Computed values

Compound & Symmetry & Case & Theory & Remark & Result & measured \\
\hline
TaS2I2 & C2/m & - & r2SCAN & - & ΔH$_f$ -0.7 eV/atom & - \\
ZnBeSi2N4 & Pc & - & r2SCAN & - & bulk elastic modulus 221 GPa & - \\
Th$_4$Al$_3$ & I$\bar{4}$3d, no. 220 & - & r2SCAN+rVV10 & - & magnetic moment 0.0 μ_B/atom & - \\
EuHg$_7$Zn$_8$Se$_8$S$_8$ & R3m, no. 160 & (11$\bar{2}$0) face & r2SCAN+rVV10 & perhaps lowered by a distortion & γ$_{surf}$ 0.5 J/m² & - \\
TmAgSe$_2$ & Pnma, no. 62 & - & HSE06 with spin-orbit coupling where it matters, averaged at 300 K, over all directions & without spin-orbit coupling & direction-averaged hole mass from HSE06 0.68 m_0 & - \\
LaAs & F$\bar{4}$3m, no. 216 & - & r2SCANh & - & theoretical direct band gap 2.12 eV; calculated density 4.52 g/cm3 & - \\
LiSbTe$_2$ & R$\bar{3}$m, no. 166 & neutral antimony-site vacancy, Sb-rich & r2SCAN+rVV10 & - & E$_{form}$ 1.2 eV & - \\
CdZn$_3$Te$_4$ & I$\bar{4}$2m, no. 121 & - & HSE06 & - & theoretical direct band gap 2.06 eV; theoretical band gap with SOC 1.76 eV & - \\
NdNiGe$_3$ & I4mm, no. 107 & - & r2SCAN & 4f levels left out & theoretical band gap 0.0 eV & - \\
Pt$_8$Al & I4/mmm, no. 139 & - & r2SCAN & - & ΔH$_f$ -0.3 eV/atom & - \\
Ag$_2$Ta$_4$O$_{11}$ & R$\bar{3}$c, no. 167 & - & r2SCANh & - & theoretical direct band gap 3.89 eV; calculated density 9.05 g/cm3; energy relative to competing phases -15 meV atom⁻¹ & band gap = 3.9 eV (powder) \\
La$_4$O$_5$Se & P$\bar{3}$m1, no. 164 & - & r2SCAN & - & calculated density 6.42 g/cm3; energy relative to competing phases 9 meV atom⁻¹; crystal binding energy relative to isolated atoms 6.77 eV/atom & - \\
Ge$_3$AsTe$_4$ & Imm2, no. 44 & (1 3 0) face & r2SCAN+rVV10 & - & γ$_{surf}$ 0.3 J/m² & - \\
Mg$_3$Si$_2$ & P4/mbm, no. 127 & - & r2SCAN & - & theoretical band gap 0.0 eV & - \\
Re5Fe2Al3Sb2 & I4mm & - & r2SCAN & the magnetic order is undecided & magnetic moment 0.0 μ_B/atom & - \\
Hf$_2$NbMo$_2$C$_4$H & C2/m, no. 12 & - & PBEsol & - & ΔH$_f$ -0.5 eV/atom & - \\